Simulation summary

HgNaAs [P4/nmm] was studied in PBEsol, where its volume equals 23.5 A^3/atom. Within PET-OMAD-S+D3(BJ) (machine-learned potential), SnMg2SiN4 [Pm] is found to have a volume of 12.1 A^3/atom. Within PBE+D3(BJ), hafnium tetrachloride [P2/c] is found to have a volume of 27.3 A^3/atom. As measured, it has a volume of 27.35 Å³/atom (diffraction). Within SevenNet-0 (machine-learned potential), AuPtBa2As2 [P-6m2] is found to have a volume of 27.4 A^3/atom. Within PBEsol, Pd2SiGe [Pmc21] is found to have a volume of 15.2 A^3/atom. Within PBE, NiCoSi4 [C2/m] is found to have a volume of 13.0 A^3/atom. Cd2HgS2Se [P3m1] was studied in MACE-MPA-0 (machine-learned potential), where its volume equals 27.9 A^3/atom. Within PET-OMat-S (machine-learned potential), AlGa3As2PSb [Pm] is found to have a volume of 24.4 A^3/atom. Within SevenNet-0 (machine-learned potential), AlGaO3 [R3] is found to have a volume of 9.8 A^3/atom. Within PBE, SnIn2Pt3Lu3 [Amm2] is found to have a volume of 21.2 A^3/atom. Within PBEsol+D3(BJ), zincblende mercuric sulfide is found to have a volume of 25.2 A^3/atom. In experiments on it, the volume is 25.05 Å³/atom (diffraction). AlTlPAs [P3m1] was studied in PBEsol, where its volume equals 24.8 A^3/atom. Within GFN1-xTB (tight binding), Ge3CSi12 [R3] is found to have a volume of 19.0 A^3/atom. Within PET-OMat-S (machine-learned potential), In2GaAlAs2P2 [Pmm2] is found to have a volume of 24.9 A^3/atom. MgFeF4 [Cmmm] was studied in PBEsol, where its volume equals 11.4 A^3/atom. Sn2PbSi5 [Pm] was studied in PBE, where its volume equals 26.5 A^3/atom. Within revPBE+D3(BJ), SnAlMg6 [P-6m2] is found to have a volume of 20.3 A^3/atom. Within PBE, Nb3ZrHfCN4 [Imm2] is found to have a volume of 11.4 A^3/atom. AlGaN2 [P3m1] was studied in PBEsol, where its volume equals 10.9 A^3/atom. Within rev-vdW-DF2, titanium trisulfide [P21/m] is found to have a volume of 18.5 A^3/atom. Experiment gives it a volume of 18.12 Å³/atom (293 K, diffraction). PbSnCa4O8 [P2/m] was studied in r2SCAN+rVV10, where its volume equals 13.3 A^3/atom. SnSSe [P63mc] was studied in PBE+D3(BJ), where its volume equals 23.9 A^3/atom. Sn2HfSe6 [C2/m] was studied in PBE+D3(BJ), where its volume equals 25.3 A^3/atom. α-germanium was studied in LDA, where its volume equals 22.8 A^3/atom. Experiment gives it a volume of 22.64 Å³/atom (298 K, diffraction). MoTi [Cmmm] was studied in EAM (force field) (remark: doubtful: it relaxed to a cell whose proportions differ from the given one's by over 8%), where its volume equals 16.5 A^3/atom. Sc3LiNa2N3Cl3 [Cm] was studied in PBEsol, where its volume equals 15.3 A^3/atom. Pt3PdS4 [Fmmm] was studied in PET-OMat-S (machine-learned potential), where its volume equals 19.1 A^3/atom. Within PBE, VZr3O8 [Immm] is found to have a volume of 12.3 A^3/atom. Within PBE, sodium tetraselenophosphate [P-421c] is found to have a volume of 25.1 A^3/atom. delta′-Ti2N [I41/amd] was studied in SevenNet-0 (machine-learned potential), where its volume equals 12.7 A^3/atom. Experimentally, Ti2N (I41/amd) has a volume of 12.58 Å³/atom (diffraction). Within PBEsol, Ni2CeGe2 [I4/mmm] is found to have a volume of 16.1 A^3/atom. IrGe [Pnma] was studied in r2SCAN, where its volume equals 15.7 A^3/atom. Experimentally, IrGe (Pnma) has a volume of 15.37 Å³/atom (diffraction).